Computed values

triclinic C20H32CdN4O6S2(101) surface (P-1, no. 2), top layer O (out of OH2S), then H, H (out of CH3), CH2 (out of CH3), H2S (out of OH2S) and N, from the bulk band edges; r2SCAN+rVV10; CBM depth below vacuum 3.1 eV
alpha2-Ti3Ga(10-10) surface, top layer TiGa, then 2 Ti; DFT-r2SCAN; E_vac − EF 4.1 eV
Hf3GeO8 (P-43m), (111) surface, ending in 3 O over O, from the bulk band edges; DFT-r2SCAN; CBM depth below vacuum 3.3 eV
ErMoO4Cl (C2/m), S on Cl's site, in the growth that favours it most; r2SCAN with HSE06 band edges; E_form (EF at midgap) 1.84 eV
tetragonal Na5Nd4Si4O16F (I-4, no. 82), vacancy on the sodium sublattice, at (0, 0, 0) on Wyckoff site 2a, growth optimized to form this defect; r2SCAN with HSE06 band edges (remark: further charges may be stable); E_form (EF at midgap) -0.13 eV
B1 barium monotelluride, fluorine substituting for tellurium; r2SCAN+rVV10 with HSE06 band edges; (0/+) defect level above the top of the valence band 2.26 eV; (0/+) defect level below the bottom of the conduction band 0.04 eV
orthorhombic silver gallium disulfide, gallium antisite on the sulfur site, 4a site at (0.1, 0.14, 0.61); DFT-HSE06 (remark: further charges may be stable); (+/3+) defect level above the top of the valence band 0.54 eV; (+/3+) defect level below the bottom of the conduction band 1.85 eV; (0/+) defect level above the top of the valence band 1.36 eV; (0/+) defect level below the bottom of the conduction band 1.02 eV; (-/0) defect level above the top of the valence band 1.99 eV; (-/0) defect level below the bottom of the conduction band 0.39 eV
Mn23C6 (Fm-3m), dilute Si solute; DFT-r2SCAN (remark: it replaces Mn); heat of solution ΔH_sol at the solubility limit -0.21 eV; relaxation volume ΔV_rel 1.1 Å³ per solute atom
stibioclaudetite (SbAsO3), interstitial oxygen, growth conditions most conducive to defect formation; r2SCAN+rVV10 with HSE06 band edges; formation energy E_f of the defect with charge +2 for a Fermi level at the top of the valence band -0.04 eV; formation energy E_f of the defect with charge +1 for a Fermi level at the top of the valence band 0.43 eV; formation energy E_f of the defect with charge 0 for a Fermi level at the top of the valence band 0.99 eV; formation energy E_f of the defect with charge -2 for a Fermi level at the top of the valence band 6.60 eV
tetragonal Mg4Ni(100) surface (I4/m, no. 87), top layer Mg, then Mg; DFT-r2SCAN; directionally averaged tensile surface stress 1.3 N/m
HP3-silicon(IV) sulfide, silicon antisite on the sulfur site; r2SCAN with HSE06 band edges (remark: further charges may be stable); (2-/-) defect level above the top of the valence band 4.02 eV; (2-/-) defect level below the bottom of the conduction band 0.18 eV
rhombohedral Ba3AgUS6(01-12) surface (R-3c, no. 167), top layer half a layer of BaAg, then S; r2SCAN+rVV10; surface energy σ 0.7 J m-2
γ-trisilicon tetranitride (Fd-3m, no. 227), vacancy on the silicon sublattice, Wyckoff position 16d at (0.5, 0.5, 0.5); r2SCAN with HSE06 band edges; number of unpaired spins in charge state +4 0.00; number of unpaired spins in charge state +3 1; number of unpaired spins in charge state +2 0.00; number of unpaired spins in charge state +1 5; number of unpaired spins in charge state 0 2; number of unpaired spins in charge state -1 3
bixbyite In2O3 (Ia-3), C on O's site next to Mo on In's site; DFT-HSE06 (remark: the host may rearrange around C_O–Mo_In(+8); C_O–Mo_In(+8) may not be converged; a level of C_O–Mo_In may be missing); defect magnetic moment μ in the q = +8 state 1 Bohr magnetons
cubic LaCu3Ru4O12 (Im-3, no. 204), neutral vacancy on the copper sublattice, at the Cu-rich extreme; DFT-r2SCAN; defect formation energy 1.0 eV
trigonal Mn4Ta2O9 (P-3c1, no. 165); r2SCAN+U; energy above the convex hull 0.0 meV/atom; ρ 6.84 g cm⁻³; E_form (SOC) -2.618 eV/atom; vs measured: density 6.81 g/cm³ (hexagonal, Mn4Nb2O9 type, X-ray density)
CsTa(PO4)2 (C2/m), (101) surface, ending in O over O and 2 O; DFT-r2SCAN; shift of the outer O atoms toward the vacuum, relative to the slab midplane -0.31 Å
orthorhombic dizinc stannate (Zn2SnO4) (Cmmm, no. 65), nickel substituting for tin; r2SCAN with HSE06 band edges (remark: further charges may be stable); 300 K emission peak width (FWHM) for capture of a VBM hole by the -1 charge state 0.42 eV
orthorhombic In2AlN3 (Cmc2_1, no. 36), magnesium substituting for indium; DFT-HSE06 (remark: further charges may be stable); (-/0) defect level above the top of the valence band 0.31 eV; (-/0) defect level below the bottom of the conduction band 1.75 eV
monoclinic vanadium tetraphosphide (VP4) (C2/c, no. 15), (010) slab, top layer 2 P, then 2 P and V, from the bulk band edges; DFT-r2SCAN; CBM depth below vacuum 4.6 eV
moskvinite-(Y) (KNa2YSi6O15), vacancy on the oxygen sublattice, 8h position, fractional coordinates 0, 0.12, 0.41; DD-RSH-CAM (remark: further charges may be stable); (0/2+) defect level above the top of the valence band 5.84 eV; (0/2+) defect level below the bottom of the conduction band 3.75 eV
tetragonal Bi2OS2 (P4/nmm, no. 129); r2SCAN+rVV10; calculated E_gap 1.1 eV; vs measured: band gap 0.99 eV (tetragonal layered, CeOBiS2 type, powder, diffuse reflectance)
rhombohedral NaHf2(AsO4)3 (R-3c, no. 167), nitrogen substituting for oxygen, crystallographic site 36f, atomic coordinates (0.01, 0.19, 0.19); r2SCAN with HSE06 band edges; number of unpaired spins in charge state +1 2; number of unpaired spins in charge state 0 1; number of unpaired spins in charge state -1 0.00
2H β-cuprous thiocyanate(21-30) surface, top layer CuSCN, then CuSCN, from the bulk band edges; DFT-HSE06; E_vac − E_VBM 5.8 eV; vs measured: CuSCN (P63mc): ionisation energy 5.67 eV (film, UPS)